Calculated properties

AgGaGeSiP4 in I-4, (100) surface | r²SCAN+rVV10 | VBM depth below vacuum 5.23 eV
KInP in No. 12 | r²SCAN+rVV10 | net magnetization 0.00 μB per atom
BaCu$_{6}$O$_{4}$ in No. 52, temperature: 300 | r²SCAN+U | phonon thermal conductivity in the c direction at 300 K from the BTE with r2SCAN+U force constants 1.01 W/(m·K)
In$_{2}$MoS$_{2}$ in No. 166 | vdW-DF-cx | net magnetization 0.00 μB per atom
PtTiO$_{4}$ in No. 65, (310) surface | r²SCAN+U (remark: may be polar) | surface energy γ 1.51 J/m^2
CuAu-ordered Ga$_{0.5}$Al$_{0.5}$N, temperature: 300 | Boltzmann equation in r²SCAN | r2SCAN BTE lattice thermal conductivity at 300 K, averaged over x, y and z 145.26 W/(m·K) | smallest principal value of the lattice thermal conductivity tensor at 300 K calculated with the r²SCAN functional 119 W/(m·K) | κ$_{L}$ anisotropy (max/min) at 300 K from the r²SCAN phonon BTE 1.34 | average phonon linewidth-to-frequency ratio at 300 K from the Boltzmann transport equation with r2SCAN 0.30 % | proportion of κ$_{L}$ due to wave-like phonon tunnelling at 300 K (Boltzmann equation, r2SCAN) 0.00 %
KNaTeS$_{2}$ in No. 36 | DD-r²SCANH with spin-orbit coupling | calculated band-gap energy 1.71 eV
KSi2P3 in C2/c, temperature: 300 | r²SCAN | lattice contribution to the thermal conductivity at 300 K, maximized over direction (Boltzmann equation, r2SCAN functional) 3.63 W/(m·K) | average lattice thermal conductivity κ$_{L}$ at 300 K without isotope scattering (Boltzmann transport equation, r2SCAN) 2.70 W/(m·K) | fractional four-phonon contribution to the inverse lifetime of heat-carrying phonons at 300 K from Boltzmann transport theory at the r2SCAN level 12.1 % | MFP below which phonons contribute 50% of κ$_{lat}$ at 300 K (r²SCAN, BTE) 19.1 nm | lattice thermal conductivity κ$_{a}$ at 300 K from r2SCAN BTE calculations 3.63 W/(m·K) | r2SCAN lattice thermal conductivity κ$_{L}$ in the b direction at 300 K from the phonon Boltzmann equation 3.54 W/(m·K)
MgSc$_{2}$S$_{4}$ thiospinel, temperature: 300 | Boltzmann equation in the hybrid HSE06 | orientation-averaged phonon thermal conductivity at 300 K calculated with the HSE06 hybrid functional 10.7 W/(m·K) | κ$_{L}$ along the lowest-κ direction at 300 K (HSE06, BTE) 10.74 W/(m·K) | ratio of largest to smallest principal lattice thermal conductivity at 300 K from the phonon Boltzmann equation at the HSE06 level 1.00 | average phonon linewidth as a percentage of frequency at 300 K from a BTE calculation at the HSE06 level 1.03 % | coherence (tunnelling) conductivity normalised to total κ$_{L}$ at 300 K (HSE06 + BTE) 4.37 %
Zn$_{6}$Ge$_{5}$SiAs$_{12}$ in No. 82 | AMSET (on r²SCAN's bands) | μ$_{n}$ (photodiode) 9855.7 cm²/Vs | μ$_{p}$ in the photodiode 685.8 cm²/Vs
Ta$_{8}$MoGa$_{2}$Sn in No. 66 | PBEsol | rigidity modulus 45 GPa | modulus of elasticity 124 GPa
ScWC$_{2}$ in No. 194 | r²SCAN | density 9.49 g/cm³ | decomposition energy ΔE$_{d}$ (compound minus competing phases) 20 meV/atom | cohesive energy per atom 7.26 eV atom⁻¹ | electronic DOS g(E$_{F}$) 0.74 per eV per atom
AcSeS in Pnma | r²SCAN | ΔH$_{f}$ -2.13 eV atom⁻¹
Cu$_{2}$MgHfO$_{4}$ in No. 58 | r²SCAN+U | rigidity modulus 46 GPa | modulus of elasticity 125 GPa
Lu$_{2}$Sc$_{2}$SiBiTe$_{2}$ in No. 166, spin-orbit: if heavy | Eliashberg theory (on r²SCAN's linear response, with PBEsol's spin-orbit correction) | r2SCAN superconducting transition temperature from isotropic Eliashberg theory including any spin-orbit correction 0.0 K | T$_{c}$ (anisotropic Eliashberg, r2SCAN, any SOC correction included) 0.0 K | r2SCAN e-ph coupling parameter λ (incl. SOC correction, if any) 0.20 | r2SCAN logarithmically averaged phonon energy ħω_log, with the spin-orbit coupling correction if any 14.9 meV | Sommerfeld constant from r2SCAN with any spin-orbit coupling correction included 6.44 mJ/(mol K²) | product λ⟨ω²⟩ of EPC constant and mean square phonon frequency 75 meV²
ordered W$_{0.5}$Mo$_{0.5}$S$_{2}$ in No. 187 | HSE06+D3 | mean atomic volume 16.8 Å³ per atom
MgV2O6 in C2/c | r²SCAN+U | density 2.59 g/cm³
Ti$_{3}$Mo$_{4}$C$_{7}$ in No. 166 | r²SCAN | density 7.19 g/cm³ | decomposition energy ΔE$_{d}$ (compound minus competing phases) 25 meV/atom | cohesive energy per atom 6.96 eV atom⁻¹ | electronic DOS g(E$_{F}$) 0.19 per eV per atom
Tl2In10SnGe2Te19 in C2 | HSE06 | calculated minimum direct band gap 1.53 eV
HfSnO$_{4}$ in No. 31 | Boltzmann equation in r²SCAN | proportion of κ$_{L}$ due to wave-like phonon tunnelling at 300 K (Boltzmann equation, r2SCAN) 1.62 % | κ$_{L}$ anisotropy (max/min) at 300 K from the r²SCAN phonon BTE 1.98 | 300 K lattice thermal conductivity (LTC) in the lowest-κ direction from r2SCAN Boltzmann transport calculations 16.38 W/(m·K) | average phonon linewidth-to-frequency ratio at 300 K from the Boltzmann transport equation with r2SCAN 1.07 % | r2SCAN BTE lattice thermal conductivity at 300 K, averaged over x, y and z 22.32 W/(m·K) | mean phonon thermal conductivity κ$_{ph}$ at 300 K and 20 nm grain size calculated with the r2SCAN functional 6.9 W/(m·K)
AgAlSi$_{2}$As$_{4}$ in No. 121, (211) surface | r²SCAN | surface energy γ 0.58 J/m^2
KSnSb in No. 186 | r²SCAN+rVV10 | mean atomic volume 35.9 Å³ per atom [measured: volume 35.89 Å³/atom (diffraction)]
Ba2La2Ga9Al3Th2N18 in P1, (110) surface | PBEsol | surface energy γ 1.15 J/m^2
Zn3SiAs2Se2 in P-4m2, temperature: 300 | r²SCAN+rVV10 | lattice contribution to the thermal conductivity at 300 K, maximized over direction (Boltzmann equation, r2SCAN functional) 17.89 W/(m·K) | average lattice thermal conductivity κ$_{L}$ at 300 K without isotope scattering (Boltzmann transport equation, r2SCAN) 16.76 W/(m·K) | fractional four-phonon contribution to the inverse lifetime of heat-carrying phonons at 300 K from Boltzmann transport theory at the r2SCAN level 11.9 % | MFP below which phonons contribute 50% of κ$_{lat}$ at 300 K (r²SCAN, BTE) 182.3 nm | lattice thermal conductivity κ$_{a}$ at 300 K from r2SCAN BTE calculations 17.89 W/(m·K) | r2SCAN lattice thermal conductivity κ$_{L}$ in the b direction at 300 K from the phonon Boltzmann equation 17.89 W/(m·K)
Sr$_{2}$LaV$_{2}$O$_{7}$ in No. 139 | r²SCAN | ΔH$_{f}$ -3.15 eV atom⁻¹
Mg$_{2}$NiO$_{3}$ in No. 194 | r²SCAN+U | density 4.64 g/cm³ | decomposition energy ΔE$_{d}$ (compound minus competing phases) 27 meV/atom
CdI2-type SnSe$_{2}$ | HSE06 | calculated minimum direct band gap 1.63 eV [measured: smallest direct gap 1.97 eV (CdI2 type, single crystal, 77 K, allowed direct transitions, optical absorption edge)]
CsAg$_{2}$TaTe$_{4}$ in No. 33 | r²SCAN | density 5.81 g/cm³ | cohesive energy per atom 3.50 eV atom⁻¹
CdBe$_{4}$Te$_{5}$ in No. 115, (101) surface | r²SCAN+rVV10 | surface energy γ 0.58 J/m^2
RuRh3 in R-3m, (10-14) surface | PBEsol | surface energy γ 2.54 J/m^2
In$_{5}$SnSb$_{3}$Te in No. 1 | r²SCAN+rVV10 with the gap of HSE06, with independent particles | extinction coefficient κ of the film at a wavelength of 193 nm 2.14 | Re(ñ) of the film at 193 nm 0.87
LiCuCr$_{4}$Te$_{8}$ in No. 216 | r²SCAN | ΔH$_{f}$ -0.49 eV atom⁻¹